First-principles data

r2SCAN+D4 predicts that triclinic RbAuSeSO₈ (space group P1, triclinic) has a mean electronic relative permittivity of 3.162 and a long-wavelength refractive index (mean over directions) of 1.778. WC predicts that hexagonal VNb₄N₅ (space group P-6m2, hexagonal) has a density of states within about 0.2 eV of the Fermi level of 0.144 states/eV per atom. DFT-HSE06 gives KTaO3 (space group Pm-3m) (+0.5% uniaxial strain along [110]) a calculated smallest direct gap of 4.120 eV. In the lab, unstrained KTaO3 (Pm-3m) shows a smallest direct gap of 4.35 eV (single crystal, spectroscopic ellipsometry). DFT-PBEsol gives rhombohedral Lu₂AsBi (space group R-3m, rhombohedral) a density of states within about 0.2 eV of the Fermi level of 0.198 states/eV per atom, a mean Fermi velocity of 7.015 10⁵ m/s, a shear modulus (Hill average) of 43.27 GPa, a Young's modulus (Hill average) of 108.4 GPa, an elastic constant C11 of 123.2 GPa and an elastic constant C12 of 36.79 GPa.